Computed values

According to HSE, RhMnHf2 [No. 123] (remark: without LO-TO splitting) has a highest zone-center phonon frequency of 255 cm-1.

According to PET-OMat-S (machine-learned potential), Cr3Si-type PtTi3 (remark: without LO-TO splitting) has a highest zone-center phonon frequency of 328 cm-1.

According to GGA-PBEsol, SiC [No. 136] (remark: without LO-TO splitting) has a highest zone-center phonon frequency of 903 cm-1. Experiment gives SiC (3-layer polytype, F-43m) a highest zone-centre phonon of 795 cm⁻¹ (Raman).

According to MACE-MPA-0 (machine-learned potential), InNi4Sc [No. 65] (remark: without LO-TO splitting) has a highest zone-center phonon frequency of 316 cm-1.

At the r2SCAN+D3(BJ) level, AlInSe3 [No. 12] (external pressure of 6 GPa) (remark: without LO-TO splitting) shows a highest zone-center phonon frequency of 419 cm-1.

At the r²SCAN level, Cs2SiP2 [No. 72] (in the unit cell of Cs2GeP2) (remark: without LO-TO splitting) shows a highest zone-center phonon frequency of 447 cm-1.

At the PET-OMat-S (machine-learned potential) level, Sr3Ba3P3ICl2 [No. 8] (-3.6% equibiaxial strain in (001)) (remark: without LO-TO splitting) shows a highest zone-center phonon frequency of 255 cm-1.

According to r²SCAN, LiNbO3-type TiMgO3 (+2% axial strain in the [11-20] direction) (remark: without LO-TO splitting) has a highest zone-center phonon frequency of 790 cm-1. Experimentally, unstrained TiMgO3 (R-3) has a highest zone-centre phonon of 714 cm⁻¹ (powder, 293 K, Raman spectroscopy).

At the GGA-PBEsol level, Sc2B2O4SeS [No. 8] (in the unit cell of Y2B2O4SeS) (remark: without LO-TO splitting) shows a highest zone-center phonon frequency of 1446 cm-1.

At the PET-OMAD-S (machine-learned potential) level, AlCuV2 [No. 139] (remark: without LO-TO splitting) shows a highest zone-center phonon frequency of 371 cm-1.

At the r²SCAN level, Na2K3RbAs2 [No. 156] (uniaxial ε_[11-20] = -3%, ε_⊥ = 0) (remark: without LO-TO splitting) shows a highest zone-center phonon frequency of 180 cm-1.

At the HSE level, Ni3IrLu2 [No. 166] (in the unit cell of Sc2IrNi3) (remark: without LO-TO splitting) shows a highest zone-center phonon frequency of 337 cm-1.

According to GGA-PBEsol, Bi3AuCu2Ca6 [No. 71] (remark: without LO-TO splitting) has a highest zone-center phonon frequency of 195 cm-1.

At the PBE0-1/3 level, Sn3Si2Ge [No. 44] ((001) in-plane biaxial strain of -1.5%, no out-of-plane cell relaxation) (remark: without LO-TO splitting) shows a highest zone-center phonon frequency of 417 cm-1.

According to PET-OMat-S (machine-learned potential), AlZrSb2 [No. 38] (remark: without LO-TO splitting) has a highest zone-center phonon frequency of 285 cm-1.

At the r²SCAN level, PdFeSc2 [No. 123] (remark: without LO-TO splitting) shows a highest zone-center phonon frequency of 332 cm-1.

According to PET-OMat-S (machine-learned potential), Ni6SiAs [P4/mmm] (remark: without LO-TO splitting) has a highest zone-center phonon frequency of 310 cm-1.

At the GGA-PBEsol level, PdKRbBr4 [No. 47] (+1.12% shear, axes [001] and [100]) (remark: without LO-TO splitting) shows a highest zone-center phonon frequency of 257 cm-1.

At the HISS level, Lu2AsBi [No. 166] (+1.2% equibiaxial strain in (0001)) (remark: without LO-TO splitting) shows a highest zone-center phonon frequency of 162 cm-1.

At the GGA-PBEsol level, wurtzite AlP (-1.6% equibiaxial strain in (0001)) (remark: without LO-TO splitting) shows a highest zone-center phonon frequency of 447 cm-1.

At the MACE-MPA-0 (machine-learned potential) level, CdLiNaO2 [No. 12] ((001) in-plane biaxial strain of +2.25%, no out-of-plane cell relaxation) (remark: without LO-TO splitting) shows a highest zone-center phonon frequency of 505 cm-1.

At the GGA-PBEsol level, MoSi2-type AlCr2 (+1.6% equibiaxial strain in (110)) (remark: without LO-TO splitting) shows a highest zone-center phonon frequency of 390 cm-1.

At the GGA-PBEsol level, Mg2SeTe [No. 166] (remark: without LO-TO splitting) shows a highest zone-center phonon frequency of 303 cm-1.

According to r²SCAN, LiTiRhPb [F-43m] (+0.5% uniaxial strain along [001]) (remark: without LO-TO splitting) has a highest zone-center phonon frequency of 380 cm-1.

At the PET-OMAD-S (machine-learned potential) level, NbZrAs [No. 139] ((001) in-plane biaxial strain of +1.6%, no out-of-plane cell relaxation) (remark: without LO-TO splitting) shows a highest zone-center phonon frequency of 236 cm-1.

According to PET-MAD-S 1.6 (machine-learned potential), AgLaMgNa [No. 216] (remark: without LO-TO splitting) has a highest zone-center phonon frequency of 200 cm-1.

According to GGA-PBEsol, In7N2P4As [No. 160] (-0.75% axial strain in the [11-20] direction) (remark: without LO-TO splitting) has a highest zone-center phonon frequency of 500 cm-1.

At the SevenNet-0 (machine-learned potential) level, Al2Co3Nb [No. 123] (external pressure of 20 GPa) (remark: without LO-TO splitting) shows a highest zone-center phonon frequency of 415 cm-1.

At the r²SCAN level, Al2InScN4 [No. 12] (external pressure of 4 GPa) (remark: without LO-TO splitting) shows a highest zone-center phonon frequency of 690 cm-1.

At the GAM level, Li3TaO4 [I-42m] (remark: without LO-TO splitting) shows a highest zone-center phonon frequency of 808 cm-1.

According to PET-OMAD-S (machine-learned potential), NaLiTeO4 [I-4] (+2.4% uniaxial strain along [110]) (remark: without LO-TO splitting) has a highest zone-center phonon frequency of 770 cm-1.

At the r²SCAN level, NbInO4 [No. 18] (remark: without LO-TO splitting) shows a highest zone-center phonon frequency of 804 cm-1. Experimentally, NbInO4 (P2/c) has a highest zone-centre phonon of 817 cm⁻¹ (powder, Raman spectroscopy).